At the HSE06 hybrid DFT level, Al2Cu2Te3S [C2] shows a theoretical minimum direct band gap of 2.10 eV, a crystal density of 4.92 g/cm³ and an energy relative to competing phases of 33 meV/atom.
At the HSE06 hybrid DFT level, MgSb2Te4 [R-3m] shows a theoretical minimum direct band gap of 0.88 eV and a theoretical energy gap including spin-orbit interaction of 0.60 eV.
According to r2SCANh, GaZnPS [R3m] has a theoretical minimum direct band gap of 2.63 eV, a theoretical energy gap including spin-orbit interaction of 2.59 eV, a crystal density of 4.12 g/cm³ and an energy relative to competing phases of 23 meV/atom.
At the HSE06 hybrid DFT level, CuAlSnSe4 [I-4] shows a theoretical minimum direct band gap of 1.59 eV.
According to HSE06 hybrid DFT, AgO [P21/c] has a theoretical minimum direct band gap of 1.08 eV.
According to HSE06 hybrid DFT, In2SrAs2 [P63/mmc] has a theoretical minimum direct band gap of 0.27 eV.
At the HSE06 hybrid DFT level, ZnLaPO [P4/nmm] shows a theoretical minimum direct band gap of 1.43 eV and a theoretical energy gap including spin-orbit interaction of 1.39 eV. As measured, ZnLaPO (P4/nmm) has a band gap of 1.5 eV (approximate).
According to HSE06 hybrid DFT, MgC4N2H4Cl2 [Cmmm] has a theoretical minimum direct band gap of 4.15 eV.
At the HSE06 hybrid DFT level, CaSrP2 [P-62m] shows a theoretical minimum direct band gap of 1.83 eV and a theoretical energy gap including spin-orbit interaction of 1.12 eV.
According to HSE06 hybrid DFT, ZrS3 [P21/m] has a theoretical minimum direct band gap of 2.06 eV. When it is measured, the smallest direct gap is 2.57 eV (ZrSe3 type, single crystal, E perpendicular to b, optical absorption).
According to PBE0, InLuO3 [Ibca] has a theoretical minimum direct band gap of 4.31 eV, a crystal density of 8.27 g/cm³ and an energy relative to competing phases of 27 meV/atom. Experimentally, InLuO3 (P63cm) has a density of 8.3 g/cm³.
At the HSE06 hybrid DFT level, KBe2(BO3)F2 [R-3c] shows a theoretical minimum direct band gap of 8.13 eV. Experimentally, KBe2(BO3)F2 (R32) has an optical gap of 9.7 eV (7 K, lowest).
At the HSE06 hybrid DFT level, MgCr2Nb2S8 [Imm2] shows a theoretical minimum direct band gap of 1.27 eV.
According to HSE06 hybrid DFT, IrZnSr2O6 [I4/m] has a theoretical minimum direct band gap of 2.03 eV.
At the HSE06 hybrid DFT level, Bi5CsS8 [C2/m] shows a theoretical minimum direct band gap of 1.69 eV.
At the HSE06 hybrid DFT level, Na2ZnSiTe4 [I-42m] shows a theoretical minimum direct band gap of 1.25 eV.